Simulation summary

At the r²SCAN level, the manganese chromium silicide Mn4CrSi3 (space group No. 140) (remark: doubtful) shows a volume of 12.3 Å³ per atom.
According to r²SCAN+D4, C6H8As2O4S (space group No. 11) has a volume of 13.7 Å³ per atom.
According to PET-OMAD-S (machine-learned potential), delta-AuSn (space group P63/mmc) (+1.5% uniaxial strain along [0001]) has a volume of 22.6 Å³ per atom. In experiments on unstrained AuSn (P63/mmc), the volume is 22.35 Å³/atom (diffraction).
According to PBEsol, TiMoGe (space group Pnma) (+2% uniaxial strain along [010]) has a volume of 15.5 Å³ per atom.
At the PET-OMat-S (machine-learned potential) level, intermetallic Sc2Ni11AuIn2 (space group No. 139) shows a volume of 13.3 Å³ per atom.
According to r²SCAN, filled skutterudite LaOs4As12 (pressurized to 9 GPa) has a volume of 17.6 Å³ per atom.
According to PBEsol, the lanthanum titanium phosphide LaTiP2 (space group No. 166) has a volume of 19.9 Å³ per atom.
At the PET-OMat-S (machine-learned potential) level, ZrTiCo2 (space group P4/mmm) (P4/mmm order with 33% unlike pairs) shows a volume of 14.5 Å³ per atom.
According to PBEsol, Al5SiS4 (space group No. 87) has a volume of 16.8 Å³ per atom.
At the rVV10 level, C8H8P2Se2 (space group C2/c) (at 3 GPa) shows a volume of 11.1 Å³ per atom.
According to r²SCAN, HfNb2Si2C5 (space group R3m) has a volume of 13.0 Å³ per atom.
According to HSE06, intermetallic Li8Sn (space group No. 139) has a volume of 19.2 Å³ per atom.
At the SevenNet-0 (machine-learned potential) level, CaN6 (space group Fddd) (-2.4% biaxial strain in the (100) plane) shows a volume of 13.3 Å³ per atom.
At the PET-OMat-S+D3(BJ) (machine-learned potential) level, C12H10CuN12 (space group No. 2) ((001) biaxial strain, ε = +0.75%) shows a volume of 11.0 Å³ per atom. Measurements on unstrained C12H10CuN12 (P-1) find a volume of 10.92 Å³/atom (293 K, diffraction).
At the PBEsol level, intermetallic Rh3Co13 (space group No. 35) shows a volume of 11.1 Å³ per atom.
At the HSE06 level, Mg4Zn4S7Se (space group No. 156) shows a volume of 21.7 Å³ per atom.
According to LDA, Pb5ZnSTe5 (space group No. 156) has a volume of 37.3 Å³ per atom.
At the PBEsol level, NaBiTi2O6 (space group P4mm) (remark: doubtful: it relaxed to a cell whose proportions differ from the given one's by over 8%) shows a volume of 12.3 Å³ per atom.
At the PET-OMat-S (machine-learned potential) level, intermetallic Zr4Ti4CuAg3 (space group No. 8) ((010) biaxial strain, ε = -1.5%) shows a volume of 18.7 Å³ per atom.
At the rev-vdW-DF2 level, the molybdenum chloride MoCl6 (space group No. 162) shows a volume of 24.3 Å³ per atom.
According to r²SCAN, Ca2FePbO6 (space group I4/m) (remark: not the ground state; doubtful) has a volume of 12.3 Å³ per atom.
According to r²SCAN, intermetallic CuNb (space group No. 221) has a volume of 15.2 Å³ per atom.
At the rVV10 level, C22H12N2O2S (space group No. 2) (pressurized to 2 GPa) shows a volume of 9.0 Å³ per atom. As measured, C22H12N2O2S (P-1) at ambient pressure has a volume of 10.21 Å³/atom (173 K, diffraction).
According to PBEsol, intermetallic Fe5Co6In (space group No. 71) ((001) biaxial strain, ε = -0.8%) has a volume of 11.5 Å³ per atom.